Relaxed structures from a DFT study of interstitial Ni in HfS2 (P-3m1)

They can include metastable forms and reference structures, such as a clean host or a free molecule. Learned potentials proposed many of the starting structures, and made any amorphous part.

A periodic cell (Hf36NiS72, charge +4), relaxed in r2SCAN+rVV10:
109
Lattice="10.8913 -6.2881 -5.8801 0 12.5762 -5.8801 10.8913 6.2881 5.8801" pbc="T T T"
Hf 10.929 6.312 -11.711
S 9.086 1.038 -7.386
S 7.135 4.121 -7.388
S 5.443 7.349 -7.386
S 10.899 -2.119 -7.338
S 12.733 1.055 -7.341
S 10.904 4.2 -7.329
S 14.544 4.208 -7.279
S 9.089 7.348 -7.325
S 16.334 7.285 -7.314
S 3.613 10.497 -7.339
S 7.277 10.497 -7.34
S 10.912 10.49 -7.272
S 14.469 10.505 -7.314
S 18.198 10.506 -7.316
S 12.77 7.379 -7.217
Hf 16.335 9.439 -6.096
Hf 9.099 -3.144 -5.881
Hf 10.929 -0.019 -5.934
Hf 9.112 3.097 -5.942
Hf 12.719 3.125 -5.885
Hf 7.239 6.344 -5.938
Hf 10.889 6.288 -5.879
Hf 1.828 9.453 -5.877
Hf 5.445 9.476 -5.93
Hf 9.06 9.451 -5.875
Hf 16.333 3.101 -5.83
Hf 14.539 6.232 -5.821
Hf 18.13 6.233 -5.825
Hf 12.668 9.48 -5.816
Hf 20.003 9.48 -5.821
Hf 10.85 12.596 -5.825
Hf 14.465 12.588 -5.826
Hf 18.206 12.589 -5.828
Hf 5.445 3.138 -5.661
S 9.079 -1.023 -4.485
S 12.692 -1.043 -4.457
S 10.867 2.086 -4.487
S 9.009 5.198 -4.541
S 3.654 8.37 -4.481
S 7.234 8.367 -4.481
S 5.442 11.514 -4.455
S 10.897 -4.168 -4.421
S 7.31 2.07 -4.444
S 14.501 2.081 -4.42
S 12.69 5.227 -4.433
S 16.335 5.227 -4.373
S 5.444 5.293 -4.444
S 10.874 8.376 -4.431
S 14.645 8.454 -4.37
S 18.033 8.452 -4.38
S 16.336 11.41 -4.39
S 1.839 11.524 -4.422
S 9.046 11.521 -4.419
S 12.693 11.539 -4.373
S 19.98 11.54 -4.379
Ni 16.335 9.431 -2.937
S 10.882 4.168 -1.459
S 9.048 7.342 -1.459
S 12.69 7.325 -1.5
S 16.334 7.456 -1.489
S 14.637 10.411 -1.498
S 1.802 1.04 -1.43
S 9.086 1.042 -1.423
S 12.7 1.024 -1.394
S 19.968 1.025 -1.398
S 5.444 1.053 -1.443
S 3.631 4.192 -1.441
S 7.255 4.191 -1.442
S 14.517 4.176 -1.445
S 18.152 4.176 -1.446
S 5.445 7.35 -1.424
S 7.234 10.494 -1.398
S 10.874 10.487 -1.446
S 12.691 13.635 -1.444
S 10.869 16.78 -1.395
S 16.334 0.98 -1.344
S 9.008 13.666 -1.338
Hf 14.463 6.275 -0.052
Hf 18.206 6.277 -0.053
Hf 12.666 9.385 -0.058
Hf 14.54 12.632 -0.055
Hf 3.638 0.021 -0.001
Hf 7.247 0.02 0
Hf 1.837 3.14 0
Hf 5.443 3.144 0.001
Hf 9.051 3.147 0.001
Hf 12.68 3.144 0.001
Hf 16.335 3.144 0.001
Hf 3.64 6.269 0.001
Hf 7.249 6.267 0.002
Hf 10.849 6.264 -0.05
Hf 9.059 9.412 -0.003
Hf 10.889 12.576 0
S 16.336 5.31 1.344
S 12.77 11.488 1.339
S 3.632 2.096 1.443
S 7.256 2.097 1.442
S 14.517 2.112 1.448
S 18.154 2.111 1.446
S 5.444 5.236 1.443
S 9.085 5.247 1.431
S 12.702 5.264 1.399
S 10.909 8.372 1.396
S 14.472 8.359 1.436
S 9.087 11.517 1.445
S 10.904 14.666 1.446
S 10.881 2.12 1.459
S 7.274 8.368 1.46

A periodic cell (Hf18NiS36, charge +1, atomic moments summing to 1 μB), relaxed in r2SCAN+rVV10 with forces of up to 0.13 eV/Å left:
55
Lattice="10.8913 0 0 5.4457 9.4321 0 0 0 11.7602" pbc="T T T"
Hf 7.264 0.041 0.046
Hf 9.088 3.167 0.025
Hf 12.714 3.169 0.028
Hf 3.648 6.298 0.027
Hf 7.255 6.295 0.023
Hf 10.9 6.307 0.028
Hf 3.643 0.046 0.051
Hf 5.451 3.169 0.055
S 3.623 2.125 1.483
S 7.281 2.122 1.479
S 10.897 2.079 1.45
S 5.45 5.275 1.48
S 9.074 5.262 1.459
S 12.723 5.259 1.462
S 7.201 8.44 1.474
S 10.898 8.413 1.469
S 14.598 8.443 1.482
Ni 10.893 0.007 2.935
S 1.744 0.994 4.391
S 5.441 1.022 4.404
S 9.141 0.996 4.399
S 3.619 4.175 4.414
S 7.267 4.176 4.414
S 10.889 4.161 4.394
S 9.06 7.313 4.392
S 12.716 7.312 4.391
S 5.445 7.356 4.424
Hf 5.443 3.127 5.845
Hf 12.692 3.138 5.847
Hf 3.627 6.267 5.846
Hf 7.255 6.271 5.847
Hf 10.887 6.269 5.819
Hf 9.076 9.392 5.826
Hf 12.697 9.392 5.822
Hf 9.085 3.141 5.851
Hf 5.44 9.392 5.999
S 3.61 2.056 7.25
S 7.272 2.057 7.25
S 10.89 2.092 7.318
S 5.442 5.219 7.28
S 9.078 5.221 7.272
S 12.699 5.218 7.269
S 14.484 8.349 7.319
S 7.292 8.35 7.322
S 10.888 8.359 7.259
S 1.857 1.088 10.314
S 9.049 1.085 10.313
S 5.449 7.343 10.315
S 5.453 1.078 10.375
S 3.639 4.218 10.364
S 7.263 4.214 10.363
S 10.901 4.217 10.352
S 9.07 7.379 10.385
S 12.732 7.378 10.382
Hf 10.903 0.043 11.633

A periodic cell (Hf18NiS36, charge +2, atomic moments summing to 1.8 μB), relaxed in r2SCAN+rVV10:
55
Lattice="10.8913 0 0 5.4457 9.4321 0 0 0 11.7602" pbc="T T T"
Hf 7.286 0.018 0.042
Hf 10.876 0.018 0.045
Hf 12.678 3.149 0.046
Hf 5.474 3.157 0.044
Hf 7.268 6.266 0.047
Hf 10.883 6.261 0.047
Hf 9.077 3.144 0.091
Hf 3.63 6.286 0.055
S 3.631 2.001 1.471
S 7.25 2.088 1.494
S 10.904 2.087 1.498
S 5.452 5.238 1.477
S 12.699 5.234 1.474
S 9.076 5.255 1.497
S 7.345 8.432 1.474
S 10.809 8.432 1.469
S 14.524 8.39 1.475
Ni 3.629 0.001 2.943
S 1.893 0.998 4.417
S 5.357 0.998 4.414
S 9.069 1.04 4.412
S 3.624 4.176 4.39
S 7.248 4.193 4.411
S 10.893 4.196 4.412
S 5.45 7.342 4.392
S 12.688 7.344 4.388
S 9.071 7.43 4.416
Hf 9.072 3.144 5.832
Hf 5.432 3.164 5.84
Hf 12.709 3.169 5.84
Hf 7.228 6.276 5.842
Hf 10.914 6.282 5.84
Hf 14.514 6.288 5.796
Hf 12.716 9.413 5.842
Hf 16.307 9.413 5.844
Hf 9.065 9.426 6.089
S 7.234 2.082 7.243
S 10.906 2.081 7.244
S 9.07 5.265 7.242
S 3.626 2.147 7.332
S 5.424 5.245 7.261
S 12.712 5.244 7.264
S 7.207 8.355 7.331
S 10.933 8.357 7.333
S 14.515 8.366 7.264
S 1.769 1.073 10.315
S 5.494 1.077 10.316
S 9.074 7.283 10.316
S 9.078 1.066 10.384
S 3.631 4.166 10.405
S 7.277 4.186 10.385
S 10.88 4.186 10.383
S 5.468 7.348 10.405
S 12.687 7.348 10.403
Hf 3.636 0.004 11.558

A periodic cell (Hf18NiS36, charge +2, net moment 2 μB), relaxed in HSE06:
55
Lattice="10.8913 0 0 5.4457 9.4321 0 0 0 11.7602" pbc="T T T"
Hf 3.663 0.023 0.031
Hf 7.245 0.022 0.033
Hf 1.851 3.162 0.033
Hf 9.05 3.157 0.035
Hf 3.641 6.266 0.036
Hf 7.257 6.263 0.035
Hf 10.894 6.29 0.042
Hf 5.45 3.148 0.084
S 10.895 1.999 1.448
S 7.177 8.439 1.448
S 3.622 2.091 1.491
S 7.28 2.089 1.493
S 9.073 5.24 1.47
S 12.717 5.242 1.47
S 5.45 5.261 1.494
S 10.896 8.394 1.469
S 14.615 8.439 1.451
Ni 0.001 0.003 2.936
S 1.726 0.996 4.421
S 5.445 1.042 4.404
S 9.163 0.996 4.423
S 3.622 4.194 4.404
S 7.27 4.195 4.404
S 10.891 4.175 4.379
S 9.061 7.346 4.381
S 12.72 7.345 4.381
S 5.446 7.438 4.426
Hf 5.447 3.146 5.832
Hf 9.086 3.171 5.838
Hf 12.698 3.168 5.838
Hf 7.29 6.279 5.837
Hf 10.892 6.288 5.789
Hf 14.491 6.275 5.841
Hf 9.096 9.415 5.84
Hf 12.679 9.412 5.842
Hf 16.33 9.43 6.112
S 3.608 2.086 7.244
S 7.282 2.083 7.244
S 5.444 5.265 7.244
S 10.893 2.159 7.342
S 9.093 5.248 7.263
S 12.687 5.249 7.263
S 7.316 8.354 7.337
S 10.89 8.362 7.265
S 14.464 8.351 7.339
S 1.877 1.085 10.296
S 9.024 1.082 10.296
S 5.448 7.277 10.295
S 5.451 1.075 10.369
S 3.655 4.186 10.37
S 7.249 4.187 10.368
S 10.896 4.171 10.39
S 9.059 7.353 10.389
S 12.732 7.351 10.39
Hf 0.01 0.007 11.522

A periodic cell (Hf18NiS36, charge +1, net moment 1 μB), relaxed in HSE06 with forces of up to 0.18 eV/Å left:
55
Lattice="10.8913 0 0 5.4457 9.4321 0 0 0 11.7602" pbc="T T T"
Hf 7.274 0 0.006
Hf 3.64 6.297 0.006
Hf 10.904 6.294 0
S 3.647 2.107 1.441
S 7.272 2.118 1.415
S 10.87 2.157 1.446
S 5.473 5.235 1.413
S 9.072 5.235 1.403
S 12.717 5.23 1.429
S 7.3 8.326 1.45
S 10.891 8.394 1.431
S 14.552 8.398 1.443
Ni 1.796 1.029 2.232
S 7.249 4.189 4.446
S 12.696 7.333 4.433
S 1.81 1.048 4.512
S 5.415 1.04 4.454
S 9.084 1.041 4.451
S 3.606 4.174 4.454
S 10.896 4.178 4.455
S 5.441 7.349 4.452
S 9.065 7.35 4.455
Hf 7.251 0.002 5.861
Hf 5.439 3.142 5.889
Hf 9.062 3.144 5.885
Hf 12.696 3.187 5.95
Hf 7.253 6.28 5.887
Hf 10.878 6.282 5.862
Hf 14.516 6.282 5.861
Hf 9.106 9.405 5.949
Hf 16.286 9.404 5.947
S 3.621 2.092 7.338
S 7.252 2.086 7.315
S 10.879 2.091 7.335
S 5.431 5.241 7.315
S 9.07 5.238 7.317
S 12.696 5.27 7.333
S 7.248 8.38 7.337
S 10.91 8.363 7.332
S 14.485 8.364 7.331
S 1.824 1.049 10.32
S 5.464 1.048 10.311
S 9.093 1.04 10.313
S 3.645 4.206 10.307
S 7.261 4.19 10.285
S 10.903 4.204 10.297
S 9.094 7.339 10.3
S 12.723 7.344 10.33
S 5.449 7.352 10.312
Hf 0.005 0.002 11.744
Hf 5.469 3.155 11.724
Hf 9.073 3.151 11.715
Hf 12.715 3.172 11.705
Hf 7.268 6.279 11.712
Hf 9.102 9.425 11.715

A periodic cell (Hf18NiS36), relaxed in HSE06 with forces of up to 0.10 eV/Å left:
55
Lattice="10.8913 0 0 5.4457 9.4321 0 0 0 11.7602" pbc="T T T"
Hf 7.258 0.001 0.015
Hf 5.437 3.137 0.007
Hf 9.086 3.143 0.005
Hf 3.628 6.287 0.014
Hf 7.266 6.297 0.001
Hf 10.879 6.281 0.013
Hf 0.027 0.015 0.067
Hf 3.602 0.014 0.057
Hf 1.814 3.115 0.053
S 7.263 2.102 1.436
S 5.451 5.24 1.434
S 9.074 5.239 1.446
S 3.664 2.119 1.493
S 10.856 2.133 1.5
S 12.702 5.241 1.451
S 7.271 8.335 1.504
S 10.89 8.381 1.451
S 14.521 8.384 1.456
Ni 1.809 1.048 2.069
S 1.815 1.049 4.377
S 5.453 1.056 4.429
S 9.071 1.056 4.425
S 3.638 4.192 4.431
S 7.264 4.189 4.442
S 10.886 4.195 4.427
S 5.449 7.329 4.433
S 9.078 7.327 4.432
S 12.706 7.335 4.43
Hf 7.265 -0.001 5.855
Hf 5.45 3.146 5.875
Hf 9.079 3.145 5.871
Hf 12.705 3.168 5.856
Hf 7.264 6.282 5.876
Hf 10.895 6.285 5.861
Hf 14.52 6.288 5.859
Hf 9.096 9.422 5.853
Hf 16.314 9.424 5.854
S 3.612 2.087 7.276
S 7.265 2.09 7.297
S 10.91 2.086 7.279
S 5.441 5.243 7.3
S 9.084 5.239 7.301
S 12.708 5.239 7.295
S 7.259 8.405 7.273
S 10.895 8.383 7.288
S 14.522 8.383 7.292
S 1.813 1.047 10.336
S 7.265 4.197 10.345
S 10.902 4.186 10.346
S 12.7 7.335 10.347
S 9.077 7.353 10.346
S 5.436 1.039 10.353
S 9.093 1.043 10.359
S 3.621 4.19 10.351
S 5.448 7.355 10.359

A periodic cell (Hf18NiS36, charge +4), relaxed in HSE06:
55
Lattice="10.8913 0 0 5.4457 9.4321 0 0 0 11.7602" pbc="T T T"
Hf 7.253 0.048 0.087
Hf 3.68 0.053 0.078
Hf 1.878 3.165 0.085
Hf 9.04 3.159 0.08
Hf 3.664 6.266 0.095
Hf 7.249 6.26 0.075
Hf 10.905 6.299 0.112
Hf 5.458 3.159 0.158
S 10.899 1.92 1.517
S 9.065 5.245 1.506
S 12.733 5.245 1.52
S 10.9 8.414 1.515
S 7.11 8.492 1.501
S 14.706 8.5 1.529
S 3.628 2.098 1.554
S 7.298 2.098 1.555
S 5.467 5.279 1.556
Ni 10.894 0.021 2.934
S 1.636 0.974 4.338
S 3.607 4.227 4.345
S 10.874 4.194 4.31
S 9.045 7.373 4.31
S 12.713 7.375 4.312
S 9.231 0.98 4.366
S 5.44 1.057 4.351
S 7.277 4.227 4.36
S 5.442 7.552 4.35
Hf 10.884 6.314 5.708
Hf 5.436 3.172 5.754
Hf 9.093 3.212 5.792
Hf 12.676 3.208 5.771
Hf 7.303 6.314 5.786
Hf 14.463 6.307 5.78
Hf 9.087 9.422 5.778
Hf 12.661 9.419 5.787
Hf 10.869 0.023 6.162
S 3.575 2.101 7.15
S 5.43 5.315 7.15
S 7.286 2.095 7.164
S 9.089 5.279 7.207
S 12.674 5.274 7.193
S 10.877 8.383 7.2
S 10.895 2.216 7.317
S 7.339 8.373 7.311
S 14.43 8.361 7.315
S 1.912 1.111 10.31
S 9.002 1.1 10.316
S 5.447 7.257 10.311
S 5.463 1.089 10.426
S 3.667 4.199 10.434
S 7.253 4.193 10.419
S 10.911 4.158 10.476
S 9.055 7.377 10.462
S 12.764 7.369 10.474
Hf 0.028 0.02 11.465

A periodic cell (Hf18NiS36, charge +4, net moment 2 μB), relaxed in HSE06:
55
Lattice="10.8913 0 0 5.4457 9.4321 0 0 0 11.7602" pbc="T T T"
Hf 3.66 0.036 0.043
Hf 7.26 0.031 0.044
Hf 1.854 3.164 0.049
Hf 9.063 3.161 0.05
Hf 5.456 3.161 0.089
Hf 3.649 6.281 0.055
Hf 7.261 6.281 0.052
Hf 10.904 6.298 0.067
S 10.901 2.02 1.475
S 3.632 2.103 1.506
S 7.289 2.099 1.505
S 9.076 5.248 1.496
S 12.726 5.247 1.499
S 5.459 5.273 1.511
S 7.191 8.449 1.472
S 10.9 8.41 1.489
S 14.617 8.449 1.47
Ni 10.894 0.02 2.932
S 1.726 1.023 4.393
S 9.15 1.022 4.392
S 5.441 1.063 4.377
S 3.614 4.225 4.367
S 7.265 4.223 4.372
S 10.883 4.198 4.356
S 9.051 7.375 4.362
S 12.71 7.37 4.36
S 5.439 7.453 4.391
Hf 3.634 0.011 5.822
Hf 7.236 0.005 5.822
Hf 5.435 3.173 5.8
Hf 9.08 3.189 5.814
Hf 12.693 3.189 5.812
Hf 7.277 6.312 5.817
Hf 10.885 6.311 5.777
Hf 14.487 6.308 5.816
Hf 10.876 0.019 6.072
S 3.61 2.124 7.222
S 7.265 2.116 7.22
S 5.433 5.285 7.217
S 9.076 5.269 7.24
S 12.684 5.273 7.238
S 10.883 8.396 7.242
S 10.888 2.182 7.312
S 7.307 8.384 7.321
S 14.458 8.378 7.322
S 1.885 1.096 10.302
S 9.034 1.089 10.307
S 5.454 7.291 10.317
S 5.458 1.077 10.383
S 3.657 4.199 10.387
S 7.264 4.202 10.386
S 10.908 4.186 10.409
S 12.731 7.349 10.405
S 9.075 7.356 10.406
Hf 0.022 0.023 11.553

A periodic cell (Hf18NiS36, charge +2, net moment 2 μB), relaxed in DD-RSH-CAM:
55
Lattice="10.8913 0 0 5.4457 9.4321 0 0 0 11.7602" pbc="T T T"
Hf 3.665 0.021 0.013
Hf 7.241 0.019 0.014
Hf 1.85 3.166 0.015
Hf 9.049 3.161 0.018
Hf 3.64 6.265 0.017
Hf 7.258 6.262 0.018
Hf 10.894 6.29 0.03
Hf 5.45 3.149 0.08
S 10.895 2.004 1.417
S 7.183 8.436 1.42
S 14.609 8.437 1.421
S 3.617 2.089 1.482
S 7.284 2.087 1.483
S 9.071 5.241 1.461
S 12.72 5.242 1.461
S 5.449 5.266 1.486
S 10.896 8.396 1.46
Ni 0.001 0.003 2.936
S 5.445 1.039 4.414
S 3.622 4.195 4.413
S 7.27 4.196 4.413
S 10.892 4.17 4.389
S 9.057 7.349 4.391
S 12.725 7.348 4.391
S 1.73 0.999 4.452
S 9.159 1 4.452
S 5.446 7.432 4.455
Hf 5.448 3.146 5.843
Hf 10.892 6.289 5.793
Hf 9.082 3.173 5.856
Hf 12.702 3.17 5.857
Hf 7.291 6.276 5.855
Hf 14.491 6.272 5.859
Hf 9.098 9.417 5.859
Hf 12.679 9.414 5.861
Hf 16.33 9.429 6.152
S 3.614 2.088 7.265
S 7.278 2.085 7.265
S 5.445 5.26 7.265
S 9.097 5.251 7.281
S 12.684 5.252 7.282
S 10.891 8.358 7.282
S 10.893 2.164 7.365
S 14.46 8.347 7.365
S 7.32 8.35 7.363
S 1.881 1.089 10.271
S 9.02 1.086 10.271
S 5.448 7.271 10.268
S 5.45 1.08 10.351
S 3.658 4.184 10.352
S 7.245 4.186 10.351
S 10.895 4.176 10.368
S 9.062 7.349 10.369
S 12.728 7.348 10.369
Hf 0.01 0.006 11.481

A periodic cell (Hf18NiS36, charge +1, net moment 1 μB), relaxed in DD-RSH-CAM with forces of up to 0.27 eV/Å left:
55
Lattice="10.8913 0 0 5.4457 9.4321 0 0 0 11.7602" pbc="T T T"
Hf 7.274 -0.001 0.003
Hf 3.639 6.298 0.001
S 3.656 2.117 1.421
S 7.273 2.122 1.405
S 10.863 2.158 1.422
S 5.477 5.235 1.401
S 9.066 5.233 1.39
S 12.717 5.228 1.424
S 7.296 8.312 1.424
S 10.89 8.394 1.429
S 14.554 8.398 1.44
Ni 1.793 1.013 2.282
S 7.25 4.189 4.444
S 12.697 7.334 4.432
S 5.407 1.036 4.462
S 9.092 1.037 4.458
S 3.598 4.17 4.462
S 10.906 4.174 4.463
S 5.441 7.359 4.459
S 9.065 7.361 4.463
S 1.811 1.05 4.566
Hf 7.251 0.003 5.864
Hf 5.44 3.144 5.891
Hf 9.063 3.146 5.887
Hf 7.254 6.281 5.888
Hf 10.879 6.283 5.864
Hf 14.517 6.282 5.864
Hf 12.697 3.189 5.981
Hf 9.107 9.405 5.98
Hf 16.285 9.404 5.975
S 7.254 2.088 7.319
S 5.433 5.242 7.319
S 9.071 5.239 7.32
S 12.697 5.283 7.348
S 10.92 8.358 7.347
S 14.476 8.36 7.345
S 3.633 2.099 7.363
S 10.868 2.096 7.358
S 7.248 8.368 7.359
S 1.826 1.047 10.313
S 5.468 1.043 10.297
S 9.087 1.035 10.296
S 3.643 4.211 10.29
S 7.258 4.186 10.261
S 10.904 4.21 10.281
S 5.439 7.35 10.292
S 9.101 7.341 10.285
S 12.72 7.343 10.325
Hf 5.468 3.154 11.71
Hf 9.07 3.152 11.696
Hf 12.716 3.181 11.683
Hf 7.267 6.276 11.686
Hf 5.445 9.43 11.726
Hf 9.109 9.423 11.701
Hf 10.903 6.294 11.757

A periodic cell (Hf18NiS36, charge +4), relaxed in DD-RSH-CAM:
55
Lattice="10.8913 0 0 5.4457 9.4321 0 0 0 11.7602" pbc="T T T"
Hf 3.668 0.04 0.03
Hf 7.268 0.031 0.042
Hf 1.858 3.172 0.039
Hf 9.067 3.163 0.037
Hf 3.648 6.289 0.05
Hf 7.265 6.286 0.041
Hf 5.46 3.165 0.082
Hf 10.911 6.304 0.062
S 7.193 8.456 1.449
S 10.906 2.025 1.453
S 3.634 2.106 1.5
S 7.291 2.104 1.503
S 5.462 5.279 1.506
S 9.079 5.252 1.491
S 12.731 5.25 1.498
S 10.902 8.416 1.487
S 14.626 8.456 1.463
Ni 10.901 0.028 2.936
S 1.72 1.018 4.403
S 9.148 1.021 4.412
S 5.433 1.059 4.38
S 3.611 4.219 4.371
S 7.263 4.22 4.377
S 10.875 4.191 4.358
S 5.437 7.447 4.412
S 9.045 7.369 4.364
S 12.711 7.367 4.363
Hf 3.633 0.001 5.831
Hf 7.234 0.004 5.829
Hf 5.434 3.169 5.807
Hf 9.075 3.185 5.828
Hf 12.684 3.189 5.819
Hf 7.273 6.307 5.83
Hf 10.885 6.307 5.777
Hf 14.486 6.303 5.828
Hf 10.873 0.017 6.104
S 3.603 2.118 7.227
S 7.257 2.11 7.237
S 5.428 5.276 7.234
S 12.676 5.269 7.249
S 10.886 2.186 7.332
S 9.076 5.267 7.253
S 7.311 8.378 7.34
S 10.88 8.388 7.252
S 14.45 8.371 7.338
S 1.891 1.104 10.285
S 9.029 1.096 10.289
S 5.456 7.285 10.3
S 5.466 1.081 10.371
S 3.661 4.205 10.375
S 7.264 4.205 10.373
S 10.906 4.195 10.396
S 9.081 7.353 10.392
S 12.733 7.354 10.393
Hf 0.023 0.026 11.52

A periodic cell (Hf18NiS36), relaxed in DD-RSH-CAM:
55
Lattice="10.8913 0 0 5.4457 9.4321 0 0 0 11.7602" pbc="T T T"
Hf 3.595 0.019 0.049
Hf 7.258 0.001 0.015
Hf 1.814 3.105 0.044
Hf 3.628 6.285 0.013
Hf 10.884 6.283 0.011
Hf 0.034 0.02 0.057
S 7.261 2.105 1.44
S 5.452 5.236 1.438
S 9.071 5.238 1.445
S 3.671 2.122 1.495
S 10.851 2.134 1.502
S 12.704 5.234 1.456
S 7.271 8.331 1.505
S 10.885 8.386 1.455
S 14.527 8.388 1.458
Ni 1.813 1.053 2.076
S 1.815 1.048 4.39
S 5.449 1.053 4.426
S 9.074 1.053 4.423
S 3.634 4.19 4.428
S 7.263 4.191 4.435
S 10.889 4.194 4.425
S 5.449 7.333 4.429
S 9.077 7.331 4.428
S 12.706 7.336 4.426
Hf 7.263 0 5.859
Hf 5.45 3.145 5.878
Hf 9.077 3.145 5.874
Hf 12.705 3.165 5.868
Hf 3.63 6.287 5.862
Hf 7.264 6.284 5.878
Hf 10.893 6.286 5.864
Hf 9.095 9.422 5.863
Hf 16.318 9.423 5.865
S 3.618 2.088 7.293
S 7.264 2.091 7.309
S 10.904 2.088 7.295
S 5.443 5.242 7.311
S 9.082 5.239 7.312
S 12.708 5.24 7.307
S 7.261 8.4 7.292
S 10.894 8.383 7.303
S 14.521 8.383 7.304
S 1.814 1.046 10.305
S 5.439 1.038 10.341
S 9.091 1.039 10.346
S 3.622 4.191 10.339
S 7.264 4.196 10.324
S 10.902 4.188 10.335
S 12.703 7.336 10.338
S 5.445 7.356 10.347
S 9.078 7.352 10.336
Hf 5.439 3.138 11.757
Hf 9.082 3.142 11.754
Hf 7.263 6.293 11.751

A periodic cell (Hf18NiS36), relaxed in DD-RSH-CAM with forces of up to 0.18 eV/Å left:
55
Lattice="10.8913 0 0 5.4457 9.4321 0 0 0 11.7602" pbc="T T T"
Hf 0.003 0.004 0.001
S 7.258 2.095 1.41
S 5.449 5.235 1.408
S 9.07 5.236 1.408
S 12.705 5.226 1.438
S 7.271 8.309 1.448
S 10.882 8.383 1.431
S 14.524 8.383 1.436
S 3.697 2.115 1.457
S 10.823 2.126 1.453
Ni 1.802 1.031 2.201
S 12.708 7.341 4.433
S 5.433 1.049 4.457
S 9.092 1.048 4.454
S 1.818 1.056 4.514
S 3.622 4.18 4.457
S 7.263 4.19 4.45
S 10.903 4.182 4.454
S 5.454 7.356 4.457
S 9.073 7.354 4.455
Hf 7.263 0.007 5.863
Hf 5.451 3.146 5.894
Hf 9.078 3.147 5.888
Hf 3.635 6.285 5.861
Hf 7.265 6.284 5.888
Hf 10.889 6.285 5.86
Hf 9.113 9.414 5.949
Hf 12.707 3.188 5.953
Hf 16.299 9.415 5.953
S 3.633 2.099 7.347
S 7.266 2.092 7.319
S 10.891 2.099 7.346
S 5.443 5.246 7.318
S 9.083 5.243 7.318
S 12.708 5.279 7.337
S 7.262 8.383 7.341
S 10.924 8.365 7.334
S 14.493 8.366 7.336
S 5.444 1.043 10.3
S 9.087 1.037 10.305
S 1.811 1.052 10.306
S 3.626 4.203 10.301
S 7.262 4.197 10.264
S 10.897 4.201 10.29
S 9.079 7.345 10.294
S 12.704 7.338 10.318
S 5.439 7.354 10.309
Hf 3.634 0 11.734
Hf 5.451 3.145 11.72
Hf 9.066 3.147 11.713
Hf 12.706 3.154 11.731
Hf 7.259 6.264 11.705
Hf 7.26 0.005 11.757
Hf 10.892 6.284 11.753
Hf 14.517 6.285 11.754

A periodic cell (Hf18NiS36, charge +1, atomic moments summing to 0.9 μB), relaxed in r2SCAN+rVV10 with forces of up to 0.26 eV/Å left:
55
Lattice="10.8913 0 0 5.4457 9.4321 0 0 0 11.7602" pbc="T T T"
Hf 9.078 3.15 0.009
Hf 3.64 6.293 0.002
Hf 12.713 9.43 0.002
S 3.652 2.11 1.445
S 7.259 2.098 1.429
S 5.456 5.229 1.419
S 9.089 5.247 1.432
S 12.72 5.236 1.426
S 10.895 8.395 1.431
S 14.538 8.39 1.438
S 10.898 2.128 1.484
S 7.294 8.349 1.479
Ni 1.842 1.034 2.21
S 1.784 1.046 4.433
S 9.074 1.047 4.447
S 5.426 1.051 4.443
S 3.617 4.181 4.448
S 10.882 4.183 4.447
S 5.438 7.342 4.448
S 9.059 7.339 4.444
S 12.699 7.337 4.434
S 7.25 4.189 4.453
Hf 7.248 0.007 5.855
Hf 5.439 3.145 5.886
Hf 9.062 3.143 5.888
Hf 12.693 3.182 5.915
Hf 7.249 6.282 5.886
Hf 10.878 6.286 5.852
Hf 14.516 6.281 5.856
Hf 9.097 9.41 5.906
Hf 16.282 9.407 5.922
S 3.603 2.083 7.305
S 7.248 2.088 7.313
S 10.891 2.088 7.314
S 5.43 5.239 7.313
S 9.07 5.241 7.308
S 12.694 5.255 7.31
S 7.252 8.397 7.309
S 10.891 8.376 7.304
S 14.491 8.372 7.315
S 1.821 1.048 10.336
S 5.464 1.045 10.316
S 9.104 1.056 10.344
S 3.647 4.202 10.316
S 7.284 4.191 10.324
S 10.886 4.193 10.328
S 5.47 7.349 10.334
S 9.082 7.331 10.317
S 12.723 7.343 10.327
Hf 1.831 3.167 11.725
Hf 5.474 3.15 11.738
Hf 9.098 9.429 11.733
Hf 7.275 6.279 11.751
Hf 10.902 6.298 11.758
Hf 5.44 9.422 11.755
